- Ba2Bi3 in No. 71: PET-OMat-S (machine-learned potential) average volume per atom 39.8 Å³ per atom; vs measured: volume = 38.43 Å³/atom (293 K, diffraction)
- Y3TaS7 in Cmcm: MACE-MPA-0 (machine-learned potential) average volume per atom 23.1 Å³ per atom